Simulation summary

## GdCuAl3 [I4mm]
r2SCAN results
density: 5.50 g/cm³
energy above competing phases: -9 meV/atom
cohesive energy: 4.22 eV/atom
states at Fermi level: 0.25 per eV per atom

## LuMoO4 [C2/c, No. 15], (010) face
r2SCAN results
surface energy: 0.84 J/m²

## Ca2CdP2 [Cmc21, No. 36]
r2SCAN results
net moment: 0.00 μB per atom

## Y4ThN5 [I4/m, No. 87]
r2SCAN results
energy of formation: -1.92 eV per atom

## BeSnP2 [I-42d, No. 122]
QSGW with the vertex results
band gap by QSGW with the vertex: 1.88 eV
least direct gap by QSGW with the vertex: 1.98 eV

## Bi2OS2 [P4/nmm, No. 129]
a model fitted to full electron-phonon transport (PBEsol, on bands fitted to HSE06's, with spin-orbit coupling) results
best power factor with electrons, as a mean over directions, by a model fitted to full matrix elements: 26 μW/(cm K²)

## BaPd5P3 [Cmcm, No. 63], (112) face
r2SCAN results
surface energy: 0.95 J/m²

## Cu2Ga2Se3S [C2, No. 5]
HSE06 results
calculated least direct gap: 1.60 eV
measured: CuGaS0.5Se1.5 (alloy, I-42d): band gap 1.87 eV (experimental value quoted from Samanta)